Formula, Symmetry, lab value, Theory, Result
Ba3Sr2Al5Sn, P-6m2, -, DFT (r2SCAN), V_zz(Sr) -1.79 ×10²¹ V/m²; Sr quadrupolar asymmetry parameter η_Q 0.00; magnitude of e²qQ/h at the Sr site 13.2 MHz; highest Sr NQR frequency 2.20 MHz; V_zz(Sn) -0.18 ×10²¹ V/m²; Sn quadrupolar asymmetry parameter η_Q 0.00
GdMgAu, P-62m, volume = 22.72 Å³/atom (diffraction), DFT (r2SCAN), average volume per atom 23.1 Å^3/atom
AlNiTh, #189, -, DFT (r2SCAN), modulus of rigidity (G) 49.9 GPa; E-modulus 130 GPa; transverse contraction ratio 0.30; density 9.10 g/cm3; bulk modulus under hydrostatic loading 106 GPa; elastic anisotropy (universal index) 0.44
FrHgF3, Pm-3m, -, DFT (r2SCAN), "electron density-of-states effective mass 0.33 m0; effective density of states in the conduction band at 300 K 4.7e+18 per cm³; m_h* 0.92 m0; m*_DOS,h 6.2 m0; valence-band effective DOS at 300 K 3.9e+20 per cm³; splitting of the top two valence bands 0.00 eV"
CaCoGe₂Mn, #119, -, DFT (r2SCAN), "resistivity × MFP, worst axis 25.5 ×10⁻¹⁶ Ω m²; spin polarisation of the current 44 %"
Co₃Ir₃Ni₂, #12, -, DFT (r2SCAN), density of states at the Fermi energy including spin-orbit interaction 1.16 per eV per atom; binding energy per atom relative to free atoms (SOC included) 5.21 eV per atom
Hf₂K₃LiS₆, #12, -, DFT (r2SCAN), electron band mass 0.85 m0
C₂HfSe₂Zr₃, #156, -, DFT (r2SCAN), stiffness coefficient c11 290 GPa; stiffness coefficient c12 84.1 GPa; stiffness coefficient c13 97.4 GPa; stiffness coefficient c33 313 GPa; stiffness coefficient c44 130 GPa; stiffness coefficient c14 1.1 GPa